First-principles data

Compound  Symmetry  Case  Functional  Remark  Result  expt.
ScCdAsS  No. 160  -  DFT-PBEsol  doubtful: it relaxed to a cell whose proportions differ from the given one's by over 8%  static ε_r 12  -
YLaGeSe  No. 160  -  PET-MAD-S 1.6 (machine-learned potential)  -  bulk elastic modulus 58 GPa  -
Ba2SeH2  No. 164  -  DFT-PBEsol  -  static ε_r 11  -
Sr2ScNbO6  Fm-3m  -  DFT-PBEsol  -  static ε_r 235  -
MgLiCsS2  No. 12  -  DFT-HSE06  -  mean first-shell distance at the S site 2.466 angstrom  -
LiScNiSi  F-43m  -  DFT-HSE06  -  calculated band-gap energy 0.9 eV  -
Ta3Mo5  P4mm  -  DFT-HSE06  -  average DOS within approximately ±0.2 eV of the Fermi level 0.421 states/eV per atom  -
Zn3CdSe2Te2  No. 8  -  Stillinger-Weber (force field)  without LO-TO splitting  maximum zone-center phonon frequency (no LO-TO splitting) 305 1/cm  -
IrNiRu2Sr2As4  No. 21  -  DFT-r2SCAN  without LO-TO splitting  maximum zone-center phonon frequency (no LO-TO splitting) 276 1/cm  -
ZnCu2SiS2Te2  No. 5  biaxial ε_∥ = +0.75%, (001) plane  r2SCAN+D4+SOC  -  volume per atom 22 Å³/atom  -
VLiF6  No. 12  uniaxial strain ∥ [001]: +2.4%, transverse dimensions constant  DFT-r2SCAN  -  orientationally averaged electronic relative permittivity ε_r,∞ 2.386; n_∞ (orientational average) 1.545  -
Zn2SnRb2Te4  No. 12  -  DFT-PBEsol  -  volume per atom 33 Å³/atom  -
InZnCuSe3  No. 8  -  HISS  -  calculated band-gap energy 1.5 eV  -
RbCsBr2F2  No. 107  -  optPBE-vdW  without LO-TO splitting  maximum zone-center phonon frequency (no LO-TO splitting) 269 1/cm  -
Al6CuIr2  No. 164  -  r2SCAN+SOC  -  enthalpy of formation -0.6 eV/atom  -
Li2ZnBr4  P-42m  -  DFT-r2SCAN  -  enthalpy of formation -1.5 eV/atom  -
BiAg3Se4  No. 215  -  TPSS  -  volume per atom 29 Å³/atom  -
HgF  I4/mmm  -  r2SCAN+rVV10  -  volume per atom 18 Å³/atom  volume 18.25 Å³/atom (diffraction)
Li2CdSnSeSTe2  Cm  -  DFT-r2SCAN  doubtful  direction-averaged hole mass m_h (harmonic mean) 0.726 mₑ  -
PtRhFeV  No. 47  uniaxial strain ∥ [001]: +1%, transverse dimensions constant  DFT-PBEsol  doubtful  magnetization M 0.4 Bohr magnetons per atom  -
B2 CuPd  No. 221  -  DFT-PBEsol  without LO-TO splitting  maximum zone-center phonon frequency (no LO-TO splitting) 223 1/cm  -
Mg2Sn3S3Se2  R-3m  -  optB88-vdW  -  calculated E_g^dir 0.354 eV  -
BiAl4InSb4  No. 8  -  r2SCAN+rVV10  doubtful: it includes the strain energy of another functional's geometry  enthalpy of formation -0.2 eV/atom  -
HfTi2Au9  P-3m1  -  MACE-MPA-0 (machine-learned potential)  -  bulk elastic modulus 135 GPa  -
Cu3Au2  No. 139  external pressure of 3 GPa  HSEsol  -  average DOS within approximately ±0.2 eV of the Fermi level 0.219 states/eV per atom  -
Al2Te5  No. 36  +2% (001) biaxial strain, out-of-plane dimension fixed  r2SCANh+SOC  -  calculated E_g^dir 1.716 eV  -
Sn4Rh4CaSr  No. 65  uniaxial strain ∥ [001]: +3%, transverse dimensions constant  DFT-r2SCAN  -  average nearest-neighbor distance 2.780 angstrom; smallest first-neighbour distance of tin 2.607 angstrom; longest Sn–neighbour distance in the first coordination sphere 2.988 angstrom  -
NiWTi2  No. 71  -  r2SCAN+rVV10  -  average DOS within approximately ±0.4 eV of the Fermi level 0.603 states/eV per atom  -
Hf3CaSrO8  No. 8  -  SOGGA  doubtful  direction-averaged hole mass m_h (harmonic mean) 2.333 mₑ  -
InSnRbBr6  No. 149  -  vdW-DF-cx  -  volume per atom 38 Å³/atom  -
Ti6ZrHf2CN2  No. 8  -  DFT-HSE06  -  average DOS within approximately ±0.4 eV of the Fermi level 0.437 states/eV per atom; alloy formation enthalpy from the C2/m parent compounds Zr3Ti6CN2 and Hf3Ti6CN2 0.979 meV/atom  -
Zn3MgCsSb3  No. 25  -  MACE-MPA-0 (machine-learned potential)  -  enthalpy of formation -0.3 eV/atom  -